Calculated properties

hcp Ni
functional: DFT-PBE
volume per atom: 10.9 Å³/atom
lab value: Ni (Fm-3m): volume = 10.94 Å³/atom (293 K, diffraction)

tetragonal As2 In3 Sb1 (I-4m2)
functional: AM05
volume per atom: 30.5 Å³/atom

Sr2TiRuO6 (P4/mmm)
functional: DFT-PBEsol
volume per atom: 11.8 Å³/atom

MgZnSSe (P3m1), +0.8% uniaxial strain along [0001]
functional: PET-OMAD-S (machine-learned potential)
volume per atom: 22.6 Å³/atom